formula	symmetry	case	functional	remark	formation enthalpy [eV per atom]	observed
TiNbO4	I-4m2	-	GGA-PBEsol	-	-2.9	-
trigonal ordered In₀.₃₇₅Al₀.₆₂₅P	P3m1, no. 156	-	LDA	doubtful: it includes the strain energy of another functional's geometry	-0.4	-
ZrSSe	-	freestanding sheet	vdW-DF-C09	doubtful: it includes the strain energy of another functional's geometry	-1.5	-
tetragonal lead metastannate	I4/m, no. 87	-	GGA-PBEsol	-	-1.4	-
orthorhombic LiSr₂Co₃O₆	Fmmm, no. 69	-	PBE+U	-	-2.0	-
CdPbSTe	P3m1	-	GGA-PBE	doubtful: it includes the strain energy of another functional's geometry	-0.4	-
rhombohedral TaWMoN₃	R3, no. 146	-	GGA-PBE	-	-0.5	-
rhombohedral InGaO₃	R3̄, no. 148	-	r²SCAN	-	-1.9	-
rhombohedral B₆AlSb₇	R3, no. 146	-	GGA-PBE	-	0.4	-
gamma-silicon nitride	-	-	PBE+D3(BJ)	doubtful: it includes the strain energy of another functional's geometry	-1.2	formation enthalpy = -776 kJ/mol (powder, oxide melt drop solution calorimetry)
cubic molybdenum triselenide	Pm3̄m, no. 221	-	GGA-PBE	-	0.1	-
orthorhombic hafnium silicate	Cmmm, no. 65	-	MACE-MPA-0 (machine-learned potential)	-	-3.1	HfSiO4 (I41/amd): formation enthalpy = -2050 kJ/mol (powder, 298 K, drop solution calorimetry)